Simulation summary

Q: What does r2SCAN meta-GGA give for NbSe4 (space group Pccm)?
A: The volume is 30 A^3/atom.

Task: estimate the r2SCAN meta-GGA result for Nb₂In₇C (space group R3̄m, No. 166).
Answer: net magnetization 0.0 μB/atom

Q: What does r2SCAN with the coupling to phonons give for Na2PdCuH6 (space group Fm-3m)?
A: The electronic specific heat coefficient γ calculated with r2SCAN is 3.97 mJ/(mol K²).

Task: estimate the r2SCAN meta-GGA result for NaAgBr2 (space group Pmmn).
Answer: static relative permittivity 7

Task: estimate the r2SCAN+rVV10 result for BiTe (space group P-3m1).
Answer: net magnetization 0.0 μB/atom

Q: What does vdW-DF-cx give for Sr2Ag (space group I4/mmm)?
A: The volume is 36 A^3/atom.

Q: What does r2SCAN meta-GGA give for LiI₃·2H₂O (space group P1, No. 1)?
A: The electronic dielectric constant is 4.21.

Q: What does GW (G0W0 from r2SCAN) give for K₂BeTiO₄ (space group P2₁, No. 4)?
A: The computed band gap E_g is 7.4 eV.

Task: estimate the r2SCAN, for the best-conducting or the mean polarisation result for Li₅Cd₃ (space group P6₃/mcm, No. 193).
Answer: lowest plasmon energy (best-conducting or mean polarization) 8.19 eV

Q: What does r2SCAN meta-GGA give for CsAgCl₃ (space group I4/mmm, No. 139)?
A: The spectral width of the transparent region above the lowest plasmon frequency is 0.00 eV, the bandwidth of hyperbolic dispersion is 0.00 eV, the C* is 44, the lightness L* is 47, the a* (CIE 1976 L*a*b*) is 9 and the color coordinate b* is 43.

In the lab, SrHg2 (P6/mmm) shows a volume of 27.13 Å³/atom (diffraction).
Q: What does r2SCAN+rVV10 give for SrHg₂ (space group P6/mmm, No. 191)?
A: The volume is 28 A^3/atom.

Task: estimate the r2SCAN+rVV10 result for LiSrLaCl₆ (space group P3, No. 143).
Answer: static relative permittivity 13